HSE06 gives a neutral P vacancy (next to 4 S) in LaTl2P2S7 [C2/m] (24-atom cell) a calculated electronic gap between occupied and empty levels of 0.000 eV. r2SCAN+D3(BJ)-ATM predicts that A15 Nb3Pt [Pm-3n] has a N(E) within ~0.4 eV of EF of 1.057 states/eV per atom. HSE06 gives the CaCs2F4 (001) surface [I4/mmm] (slab thickness = 14.7 Å) (remark: doubtful) an E_vac − E_CBM of 0.43 eV. r2SCAN+D4 predicts that neutral Va_Al in AlAsIn3P3 [Pmm2] (calculated in a cell of 32 atoms) (remark: doubtful: the moment doesn't fit the electron count, so bands are partly filled on this k-mesh) has a total spin moment ms of the cell of 1.888 μ_B and a maximum spin magnetic moment on a single atom of 0.368 μ_B. vdW-DF3-opt1 predicts that the Sr4Zn (101) surface [I4/m] (slab thickness = 14.9 Å) has a vacuum work function of 2.65 eV. rVV10 predicts that Ga4SSe3 [Cm] has an atomic volume of 24.8 Å3/atom. LDA predicts that Al substituting for Sn in NiCuSn2 [P-3m1] (1 in 18) (remark: doubtful: it includes the strain energy of another functional's geometry) has a substitutional energy of -0.12 eV. PBEsol predicts that a slab cut parallel to the (100) plane of AlCaPt (about 7 Å thick, with gallium in place of the outermost aluminum) has a vacuum work function of 4.00 eV. r2SCAN predicts that beta-cristobalite O2Si [I-42d] has an atomic volume of 15.0 Å3/atom. When O2Si (P3221) is measured, the volume is 13.03 Å³/atom (diffraction). r2SCAN gives As_Se (site 2 of 2) in MgSe2Zn [Pmc2_1] (substituted fraction x = 1/16) a cell parameter a of 4.050 Å, a lattice constant b of 7.187 Å, a c of 6.752 Å, an average bond length at the dopant site (4 nearest neighbors) of 2.532 Å and an atomic volume change ΔΩ/Ω0 of 0.195 %. MS-PBEl gives the (101) surface of Rh5Al [P4/mmm] (10.6 Å film) a N(E) within ~0.2 eV of EF of 1.160 states/eV per atom. PBEsol gives B2TiW [Pmc2_1] a calculated bandgap energy of 0.00 eV. r2SCAN predicts that neutral Va_Sr in HfO3Sr [R-3c] (30-site supercell, all Δμ = 0 relative to the elemental phases) (remark: doubtful: the cell's symmetry or starting geometry may have kept it from a lower structure) has a formation energy of 9.78 eV. PBEsol gives HgPb5Te6 [C2/m] a G_VRH of 15.67 GPa, a VRH Young's modulus of 42.12 GPa, a Poisson's ratio (Hill) of 0.344, a speed of sound (longitudinal, polycrystalline) of 2.778 km s⁻¹, a transverse wave speed cT in a polycrystalline solid of 1.354 km s⁻¹ and a Debye temperature ΘD from the average sound velocity of 142.0 K. PBEsol predicts that Mg_Ga (site 3 of 5) in Ga5N3P2 [R3m] (substituted fraction x = 1/15) has a N(E) within ~0.4 eV of EF of 0.086 states/eV per atom. HSE06 predicts that the PbS2Sn (100) surface [Pmmn] (slab thickness = 8.2 Å) has an E_vac − E_CBM of 3.22 eV. MEAM (force field) predicts that CrMn2Ni5 [I4/mmm] has an atomic volume of 11.4 Å3/atom. vdW-DF3-opt1 predicts that Pt_Pd in Co3Ge3PdSi [Cm] (substituted fraction x = 1/4) has a N(E) within ~0.4 eV of EF of 0.581 states/eV per atom. r2SCAN gives Ge_Sb in AsIn4PSb2 [P-4m2] (substituted fraction x = 1/8) a cell parameter a of 4.404 Å, a c of 12.61 Å, an average bond length at the dopant site (4 nearest neighbors) of 2.625 Å and an atomic volume change ΔΩ/Ω0 of -1.432 %. PBEsol predicts that I_Se (next to 1 Ba, 3 Sn and 2 Sr) in BaSe4Sn2Sr [P2/m] (substituted fraction x = 1/16) has a cell parameter a of 7.813 Å, a lattice constant b of 4.430 Å, a c of 7.486 Å, an average bond length at the dopant site (6 nearest neighbors) of 3.345 Å and an atomic volume change ΔΩ/Ω0 of 2.417 %. HSE06 predicts that the Al2NiTa (110) surface [P4/mmm] (slab thickness = 10.0 Å) has a N(E) within ~0.2 eV of EF of 0.373 states/eV per atom. HLE16 gives the PbTe2 (001) surface [Pa-3] (slab thickness = 11.4 Å) an E_vac − E_CBM of 4.66 eV. EAM (force field) gives the PtTi (100) surface [Pnma] (slab thickness = 10.1 Å) a surface energy of 1.73 J/m2. BEEF-vdW gives boron at the copper position in chalcopyrite CuAlSe₂ (1 of 8 replaced) (remark: doubtful: the moment doesn't fit the electron count, so bands are partly filled on this k-mesh) a total spin moment ms of the cell of 0.662 μ_B and a maximum spin magnetic moment on a single atom of 0.130 μ_B. HISS gives the Ge2Ni2Sr (101) surface [I4/mmm] (slab thickness = 7.6 Å) a calculated bandgap energy of 0.00 eV. In the lab, bulk Ge2Ni2Sr (ThCr2Si2 type, I4/mmm) shows a band gap of 0 eV (a metal, no gap). HISS predicts that BaInPd [C2/m] has a N(E) within ~0.2 eV of EF of 0.534 states/eV per atom. r2SCAN+rVV10 predicts that neutral Va_Ti (site 3 of 3) in O8Ti4V [C2/m] (calculated in a cell of 26 atoms) has a N(E) within ~0.4 eV of EF of 0.244 states/eV per atom, a spin polarisation near the Fermi level of -19.42 %, a total spin moment ms of the cell of 1.148 μ_B and a maximum spin magnetic moment on a single atom of 1.278 μ_B. HSE12 gives Ga_Al in 2H delafossite AgAlO2 (substituted fraction x = 1/8) a calculated largest gap near EF of 3.289 eV and a calculated electronic gap between occupied and empty levels of 3.289 eV. In the lab, undoped AgAlO2 (β, cristobalite type) shows a band gap of 2.95 eV. LDA gives an ultrathin sheet of Br2ClY [C2/m] (5-layer) an IP of 7.68 eV. sX-LDA predicts that the (010) surface of Sc2SbBi [Pbcm] (3.6 Å film) has a calculated bandgap energy of 0.48 eV. r2SCAN+rVV10 gives neutral B_i in CuNi3 [I4/mmm] (calculated in a cell of 32 atoms) a N(E) within ~0.4 eV of EF of 0.987 states/eV per atom, a spin polarisation near the Fermi level of -63.67 %, a total spin moment ms of the cell of 11.97 μ_B and a maximum spin magnetic moment on a single atom of 0.656 μ_B. MACE-MPA-0 (machine-learned potential) gives In_Al (site 2 of 7) in Al4W [Cm] (substituted fraction x = 1/24) a substitutional energy of 1.04 eV.